formula	symmetry	case	theory	remark	result	measured
Bi₁₅PdSc₁₆S₄₈	#1	-	r²SCAN	-	formation energy per atom -1.25 eV/atom	-
10H-silicon carbide	#156	-	r2SCAN+rVV10	-	calculated energy gap 2.34 eV	SiC (6H, P63mc): band gap = 3.02 eV (298 K)
Mn₂FeGaN	#12	-	r²SCAN	-	formation energy per atom -0.33 eV/atom	-
Y₄Ga₂O	#11	(011) surface plane	r²SCAN	-	work function Φ 3.41 eV	-
Ni₂Mn₃O₈	#31	(103) surface plane	r2SCAN+U+rVV10	may be polar	surface energy per unit area 1.67 J/m²	-
Cu3SbS4	Pmn21	neutral Cu vacancy	r²SCAN	-	total magnetic moment change ΔM upon vacancy formation 0.00 Bohr magnetons	-
Li₂Mg₇	#71	spin-restricted	r2SCAN+rVV10	-	calculated energy gap 0.00 eV	-
ZrSnO₃	#148	-	r²SCAN	-	density 4.70 g/cm³; energy above the convex hull of competing phases 132 meV per atom; atomisation energy per atom 6.14 eV/atom	-
AgZnGaSe₃	#20	-	r²SCAN	-	bulk modulus B_0 60 GPa	-
Be₄Te₃Se	#115	-	HSE06	-	calculated energy gap 2.60 eV	-
CALYO (CaYAlO₄)	#107	-	DD-r2SCANH with spin-orbit coupling	-	excess of the smallest direct bandgap over the fundamental bandgap at the DD-r2SCANH level 0.60 eV	-
Zn2SnGeN4	I-4	-	HSE06	-	V/N 12.4 Å³/atom	-
Zr₈C₃O₂	#12	(100) surface plane	r²SCAN	-	DFT-r2SCAN adsorption energy of atomic hydrogen -1.48 eV	-
Sr₆P₃N	#148	-	an optimally tuned hybrid (PBE-based)	-	tuned short-range Fock exchange fraction α 21.2 %; spatial spread of the Wannier orbital on which the hybrid functional is tuned 3.32 Å²	-
Rb2AgAsS4	Fddd	-	r²SCAN	-	net magnetization 0.00 μ_B/atom	-
Ti₃₂C₂₄N₈F	#8	spin-restricted	r²SCAN	-	density 5.01 g/cm³; atomisation energy per atom 6.95 eV/atom; D(E_F) 0.24 per eV per atom	-
GdAuGa₂	#63	-	r²SCAN	-	formation energy per atom -0.70 eV/atom	-
MnAlCl₆	#1	-	r2SCAN+rVV10	-	shear modulus G 12 GPa; modulus of elasticity 31 GPa	-
YCr(BO3)2	R-3	-	r2SCAN+U	-	density 4.21 g/cm³; energy above the convex hull of competing phases 14 meV per atom	-
AgSe2	Pa-3	-	r2SCAN+rVV10	-	shear modulus G 20 GPa; modulus of elasticity 54 GPa	-
luzonite-type In3GaAs4	P-43m	-	HSE06	-	calculated min. direct gap 0.58 eV; calculated electronic band gap E_g with SOC included 0.46 eV	In0.75Ga0.25As (alloy, F-43m): band gap = 0.57 eV (12 K, band-to-band photoluminescence peak)
GaSiTe	#166	-	HSE06	-	calculated min. direct gap 1.62 eV	-
FeNbS3	P21/m	-	HSE06	-	calculated energy gap 0.46 eV	-
Ca3Bi2Ge3O12	P21/m	-	HSE06	-	net magnetization 0.00 μ_B/atom	-
ZrTi3	P63/mmc	-	PBEsol	-	calculated energy gap 0.00 eV	Ti0.75Zr0.25 (alloy, α (hcp), P63/mmc): band gap = 0 eV (a metal, no gap)
Y₆In₃O	#36	-	r²SCAN	-	formation energy per atom -0.98 eV/atom	-
PdAu₇	#225	-	r²SCAN	-	formation energy per atom -0.05 eV/atom	-
Ag₁₆Zn₈ZrSi₇O₃₂	#1	-	r2SCANh	-	V/N 13.2 Å³/atom	-
Bi₅Al₃Br₁₂	#167	-	r²SCAN	-	shear modulus G 4 GPa; modulus of elasticity 12 GPa	-
Li₂SrGeS₄	#121	-	DD-r2SCANH with spin-orbit coupling	-	calculated energy gap 3.98 eV	band gap = 3.75 eV (tetragonal)
B19 WIr	Pmma	-	r²SCAN	−1.38 eV on another face	DFT-r2SCAN adsorption energy of atomic oxygen -0.81 eV	-
Lu₃AlO₆	#148	-	r2SCAN+rVV10, averaged at 300 K	-	mean hole effective mass m_h* 2.90 m0	-